Calculated properties

Formula; Symmetry; Case; Theory; Remark; Volume [Å³ per atom]; experiment
CsCl-type TaW; -; -; TM; -; 16.7; -
GePtSiSnSr; P4mm; superlattice period 2 + 2; HSE06 hybrid DFT; -; 21.5; -
LuY; P-6m2; superlattice period 3 + 3; DFT (PBEsol); -; 29.4; -
CoCrFeRu; I-4m2; superlattice period 1 + 1; r2SCAN meta-GGA; doubtful; 12.6; -
Hf2InSc4Tl; P4/mmm; superlattice period 1 + 1; HSE06 hybrid DFT; -; 23.1; -
Ga2SbAs; P3m1; 1 + 1 superlattice; SevenNet-l3i5 (machine-learned potential); -; 26.7; -
Co2IrPtZr8; P422; superlattice period 1 + 1; DFT (PBEsol); -; 18.6; -
Ba2O6TiZr; Cmcm; superlattice period 2 + 2; rigid-ion Morse (force field); -; 13.7; -
rock-salt ZnTe; Fm-3m; -; SG4; -; 22.4; ZnTe (F-43m): volume = 28.22 Å³/atom (diffraction)
Al2BrClSSe; Pm; superlattice period 1 + 1; PET-OMAD-S+D3(BJ) (machine-learned potential); -; 23.9; -
YLuAg2Te4; P-3m1; 1 + 1 superlattice; PET-OMat-S (machine-learned potential); -; 28.6; -
AsPRb2Zn2; P-6m2; superlattice period 1 + 1; PET-MAD-S 1.6+D3(BJ) (machine-learned potential); -; 26.5; -
Cu2InGaO4; R-3m; 1 + 1 superlattice; r2SCAN meta-GGA; -; 12.3; -
Co3Ir2Ni3; Pmm2; superlattice period 1 + 1; DFT (PBEsol); -; 11.5; -
BrClIn2; P4/mmm; superlattice period 1 + 1; HSE06 hybrid DFT; -; 35.8; -
FeSi2; P4/mmm; -; PET-OMat-S (machine-learned potential); -; 12.5; volume = 12.47 Å³/atom (diffraction)
Bi2CuIn4NiPd2; P3m1; superlattice period 2 + 2; MACE-MPA-0 (machine-learned potential); -; 21.5; -
Br4Cl2Na2Nb; C2/m; -; SevenNet-0 (machine-learned potential); -; 31.5; -
CdHgSe2Sn2; Pmma; superlattice period 2 + 2; r2SCAN meta-GGA; -; 26.9; -
AgAuK2P2Rb2; Pm; superlattice period 2 + 2; r2SCAN meta-GGA; -; 29.7; -
CaO3SrV; P2/m; superlattice period 1 + 1; DFT (PBEsol); not the ground state; 12.9; -
hcp Y; P63/mmc; -; r2SCAN meta-GGA; -; 33.5; volume = 33.79 Å³/atom (diffraction)
GeNb6Sb; Pm-3; superlattice period 1 + 1; HSE06 hybrid DFT; -; 17.6; -
ClO2SbSr; P2_1/m; -; MACE-MPA-0 (machine-learned potential); -; 21.7; -
CHfTi; R3m; superlattice period 1 + 1; DFT (PBEsol); -; 14.6; -
InRu2W; Fm-3m; -; r2SCAN meta-GGA; -; 15.5; -
Fe2GeMn; P4/mmm; -; r2SCAN meta-GGA; -; 12.4; -
Ir2Sn2SeS; Pc; 2 + 2 superlattice; r2SCAN+SOC; -; 19.6; -
Co2Hf4NiPd; Pmm2; superlattice period 1 + 1; DFT (PBEsol); -; 16.0; -
Ag3Cu3Ti2; Pmm2; superlattice period 1 + 1; r2SCAN meta-GGA; -; 14.9; -
GaO4V; I-4; -; r2SCAN meta-GGA; -; 19.5; -
CrAu5; Cmmm; -; r2SCAN meta-GGA; -; 17.3; -